orthorhombic SrCuO2: calculated and measured properties

Highest zone-center phonon (calculated without LO-TO splitting). Calculations give 577.9 cm⁻¹ with r2SCAN, 571 cm⁻¹ with PET-MAD-S 1.6 (machine-learned potential), 565 cm⁻¹ with PBEsol+U, 584.8 cm⁻¹ with HSE06, 573 cm⁻¹ with r²SCAN+U, 569.5 cm⁻¹ with PET-OMAD-S (machine-learned potential), 577.4 cm⁻¹ with PBEsol and 554 cm⁻¹ with PET-OMat-S (machine-learned potential). In the lab it is 580 cm⁻¹ (single crystal, polarized far-infrared reflectivity fit).

Band gap. Calculations give 0.00 eV with SCAN+rVV10, 0.00 eV with WC, 0.00 eV with PBEsol+D3(BJ), 0.00 eV with PBE, 0.00 eV with OFR2, 0.00 eV with r²SCAN+D3(BJ)-ATM, 1.07 eV with r2SCAN, 0.00 eV with HSE06, 2.65 eV with r²SCANh, 0.00 eV with rev-vdW-DF2, 0.00 eV with PBEsol, 0.00 eV with r²SCAN+SOC, 0.00 eV with LDA and 1.56 eV with PBEsol+DMFT. Measurements give 1.42 eV (optical gap, roughly, for light polarised along the Cu–O chains, at 300 K, by optical absorption and photoreflectance, on a single crystal).

Density. Calculations give 5.395 g/cm³ with PBEsol, 5.41 g/cm³ with r²SCAN+rVV10, 5.39 g/cm³ with vdW-DF-cx, 5.33 g/cm³ with r²SCAN+U, 5.4 g/cm³ with r²SCAN+U+rVV10, 5.3 g/cm³ with rev-vdW-DF2, 5.37 g/cm³ with r²SCANh, 5.155 g/cm³ with PBE and 5.34 g/cm³ with r2SCAN. Experiment gives 5.32 g/cm³ (single crystal, X-ray density).